Calculated properties

We ran r2SCAN on Cs4MoO4S4W (space group C2, #5) and found that its maximum phonon frequency at Γ (simulation cell) is 900.7 cm⁻¹ and its Cs2MoO2S2–Cs2WO2S2 mixing energy (C2/c endmembers as reference) is 0.026 meV per atom.

We ran PBEsol on LaMo2N6Y (space group Pm, #6) and found that its maximum phonon frequency at Γ (simulation cell) is 930.0 cm⁻¹.

We ran r2SCAN on Li2SSe5V2 (space group P1, #1) and found that its maximum phonon frequency at Γ (simulation cell) is 547.9 cm⁻¹ and its LiVSe3–LiVS3 mixing energy (Cm endmembers as reference) is 4.338 meV per atom.

We ran MACE-MPA-0 (machine-learned potential) on InAsO4 (space group Cmmm) and found that its maximum phonon frequency at Γ (simulation cell) is 730.5 cm⁻¹.

We ran MACE-MPA-0 (machine-learned potential) on NiGe2 (space group Fm-3m) and found that its maximum phonon frequency at Γ (simulation cell) is 210.1 cm⁻¹.

When F6NbV (space group I4/mmm, #139) (uniaxial ε_[110] = +1%, ε⊥ = 0) is calculated with r2SCAN, the maximum phonon frequency at Γ (simulation cell) is 594.4 cm⁻¹, the maximum atom-resolved spin moment is 2.258 μ_B, the strain energy per atom is 1.205 meV per atom and the uniaxial stress (tension positive) is 2.330 GPa.

When aluminum monotelluride (space group Fm-3m, #225) is calculated with PET-OMAD-S (machine-learned potential), the maximum phonon frequency at Γ (simulation cell) is 169.8 cm⁻¹.

When AlC3Ge2NSn (space group Pm, #6) is calculated with HSE06, the maximum phonon frequency at Γ (simulation cell) is 810.9 cm⁻¹ and the AlSn3C3N–AlGe3C3N mixing energy (Pm endmembers as reference) is 50.47 meV per atom.

When Sc2GaCu3O6 (space group C2/m) is calculated with r2SCAN, the maximum phonon frequency at Γ (simulation cell) is 704.6 cm⁻¹ and the ScCuO2–GaCuO2 mixing energy (R-3m endmembers as reference) is 27.24 meV per atom.

We ran MACE-MPA-0+D3(BJ) (machine-learned potential) on AsIn5O2P2S (space group Pmm2, #25) and found that its maximum phonon frequency at Γ (simulation cell) is 474.9 cm⁻¹.

We ran PET-OMAD-S (machine-learned potential) on CSi4Sn (space group Cm, #8) and found that its maximum phonon frequency at Γ (simulation cell) is 706.7 cm⁻¹.

We ran r2SCAN on Br7ClSr4 (space group Pm, #6) and found that its maximum phonon frequency at Γ (simulation cell) is 177.3 cm⁻¹ and its SrBr2–SrCl2 mixing energy (Pnma endmembers as reference) is 3.046 meV per atom.

We ran r2SCAN on NaO4PPt (space group I4/mcm, #140) and found that its maximum phonon frequency at Γ (simulation cell) is 1074 cm⁻¹.

When Au2F8LiNa (space group C2/m, #12) is calculated with SevenNet-l3i5 (machine-learned potential), the maximum phonon frequency at Γ (simulation cell) is 557.0 cm⁻¹.

We ran r2SCAN on GeSi7 (space group P-43m, #215) and found that its maximum phonon frequency at Γ (simulation cell) is 506.6 cm⁻¹ and its mixing energy relative to Ge and Si in the Fd-3m structure is 4.107 meV per atom.

When calcium bromide (space group Fm-3m, #225) is calculated with r2SCAN+D3(BJ)-ATM, the maximum phonon frequency at Γ (simulation cell) is 203.4 cm⁻¹.

When Ca5N8Ru2Sr3 (space group P1, #1) is calculated with PBEsol (remark: doubtful: differences from other cells or methods may come from unequal k-meshes, smearings or other settings), the maximum phonon frequency at Γ (simulation cell) is 703.5 cm⁻¹.

When CsF3Ta (space group Pm-3m, #221) is calculated with PBEsol+D3(BJ)-ATM (remark: doubtful: the cells may be in different spin or electronic states, so their differences needn't come from the stated change), the maximum phonon frequency at Γ (simulation cell) is 437.9 cm⁻¹.

We ran HSE06+D3 on AsI4P3Te4 (space group P3m1, #156) and found that its maximum phonon frequency at Γ (simulation cell) is 308.6 cm⁻¹ and its TeAsI–TePI mixing energy (P3m1 endmembers as reference) is -0.94 meV per atom.

When BSb (space group P63mc) is calculated with PBEsol, the maximum phonon frequency at Γ (simulation cell) is 618.1 cm⁻¹.

We ran HSE06 on cubic perovskite lanthanum ferrite and found that its maximum phonon frequency at Γ (simulation cell) is 821.1 cm⁻¹ and its maximum atom-resolved spin moment is 4.168 μ_B. When LaFeO3 (Pnma) is measured, the ordered moment is 4.4 μB (for Fe, 110 K, neutron powder diffraction).

We ran PBEsol on MnTiF6 (space group P-1) and found that its maximum phonon frequency at Γ (simulation cell) is 596.3 cm⁻¹ and its maximum atom-resolved spin moment is 4.285 μ_B.

When WSe2 (space group R-3m) is calculated with r2SCAN+rVV10, the maximum phonon frequency at Γ (simulation cell) is 271.0 cm⁻¹.

We ran PBEsol on iron dioxide (space group P4_2nm, #102) (uniaxial ε_[100] = +1.6%, ε⊥ = 0) and found that its maximum phonon frequency at Γ (simulation cell) is 737.6 cm⁻¹, its maximum atom-resolved spin moment is 1.421 μ_B, its strain energy per atom is 1.968 meV per atom and its uniaxial stress (tension positive) is 4.528 GPa.

When Ag5CuLa4Pt2 (space group Fmm2, #42) is calculated with PET-OMat-S (machine-learned potential), the maximum phonon frequency at Γ (simulation cell) is 179.6 cm⁻¹.

When Cd2Cs4SSe3 (space group Cm, #8) is calculated with HSE06, the maximum phonon frequency at Γ (simulation cell) is 242.3 cm⁻¹ and the Cs2CdS2–Cs2CdSe2 mixing energy (Ibam endmembers as reference) is 1.494 meV per atom.

We ran HSE06 on In2O6W (space group P-31m, #162) and found that its maximum phonon frequency at Γ (simulation cell) is 854.9 cm⁻¹.

When BaHfO6PtSr (space group Cm, #8) is calculated with r2SCAN, the maximum phonon frequency at Γ (simulation cell) is 812.5 cm⁻¹ and the Sr2HfPtO6–Ba2HfPtO6 mixing energy (C2/m endmembers as reference) is 11.61 meV per atom.

We ran r2SCAN+D3(BJ) on Hf2SiGeO8 (space group I-4m2) and found that its maximum phonon frequency at Γ (simulation cell) is 995.5 cm⁻¹ and its HfSiO4–HfGeO4 mixing energy (I41/amd endmembers as reference) is 6.590 meV per atom.

We ran SevenNet-0 (machine-learned potential) on AsGe2P (space group I4_1md, #109) and found that its maximum phonon frequency at Γ (simulation cell) is 301.7 cm⁻¹ and its GeP–GeAs mixing energy (I4mm endmembers as reference) is 6.270 meV per atom.

When CaYZn (space group Cm, #8) is calculated with SevenNet-0 (machine-learned potential), the maximum phonon frequency at Γ (simulation cell) is 154.6 cm⁻¹.

We ran PET-OMat-S (machine-learned potential) on Sr2MnCdO2Se2 (space group Cm) (on the lattice of Sr2MnZnO2Se2) and found that its maximum phonon frequency at Γ (simulation cell) is 568.3 cm⁻¹.